First-principles data

With SCC-DFTB (tight binding), we obtain for Si-XII ((0001) biaxial strain, ε = +1%) (remark: without LO-TO splitting) a top optical phonon of 476 cm-1. Experiment gives unstrained Si (diamond cubic, Fd-3m) a highest zone-centre phonon of 520 cm⁻¹ (single crystal, micro-Raman).

With PET-OMat-S (machine-learned potential), we obtain for PtCoSi₄ (space group No. 166) a lowest optical phonon at the zone centre (negative if imaginary) of 81.89 cm⁻¹.

With r²SCAN, we obtain for Ti₄MoAl₃ (space group No. 8) ((100) biaxial strain, ε = -1%) a lattice constant a of 10.01 Å, a lattice constant b of 9.098 Å, a lattice constant c of 2.806 Å, a density of 4.796 g/cm³, a mean distance to the nearest neighbour of 2.706 Å and a shortest distance from Ti to its first shell of neighbours of 2.698 Å.

With PBE, we obtain for In₂Ga₃P₅ (space group No. 160) (remark: doubtful: it includes the strain energy of another functional's geometry) an energy of formation of -0.32 eV/atom.